Computed values

Within r2SCAN+rVV10, RbAsPo$_{2}$ (R$\bar{3}$m, No. 166) is found to have an E(VB) − E(VB−1) of 0.01 eV.
AmTi$_{2}$O$_{6}$ (C2/m, No. 12) was studied in r2SCAN, where its electron m* (∥ a) equals 3.3 m_e, its conduction-band effective mass along b equals 10 m_e and its out-of-plane (⊥ ab) electron effective mass m* equals 16 m_e.
CaAl (Pmmn) was studied in r2SCAN, where its distance between nearest aluminum atoms equals 2.73 angstrom and its shortest Ca–Al distance equals 3.16 angstrom.
Within r2SCAN, La$_{2}$Cu$_{2}$In (Cmmm, No. 65) is found to have a V/N of 24.4 Å³ per atom. Measurements on La2Cu2In (P4/mbm) find a volume of 24.39 Å³/atom (diffraction).
Within r2SCAN+U, CuTiF$_{6}$ (P$\bar{1}$, No. 2) is found to have an average Bader charge of Cu of 1.53 e, an average Bader charge of Ti of 2.60 e and an average Bader charge of F of -0.69 e.
InPuBr$_{4}$ (C2/c, No. 15) was studied in r2SCAN+rVV10, where its saturation magnetic polarisation J$_{s}$ equals 0.27 T.
tetragonal PtNiCo2N (No. 123) was studied in r2SCAN, where its magnitude of the Co spin magnetic moment with spin-orbit coupling equals 1.76 μB, its magnitude of the Ni spin magnetic moment with spin-orbit coupling equals 0.51 μB, its magnitude of the Pt spin magnetic moment with spin-orbit coupling equals 0.30 μB and its total m$_{s}$ (with SOC) equals 4.49 μB per formula unit.
Within r2SCAN, AgRuO4 (P-1) is found to have an effective mass of electrons of 3.10 m_e.
Within r2SCAN+rVV10, Cs2Nd2PaS6 (C2/m) is found to have an effective density of states at the valence band edge at 300 K of 6.3e+20 cm⁻³, an energy separation to the next valence band of the same spin of 2.22 eV and an absolute VBM↑–VBM↓ separation of 2.29 eV.
Sc$_{8}$MgAg$_{2}$ (C2/m, No. 12) was studied in r2SCAN, where its V/N equals 22.9 Å³ per atom.
Ba2Ag(BO3)2 (C2/m) was studied in HSE06, where its computed lowest direct bandgap equals 2.05 eV.
Within HSE06, Na$_{2}$Cu$_{2}$ThS$_{4}$ (C2/m, No. 12) is found to have a computed band gap of 1.84 eV.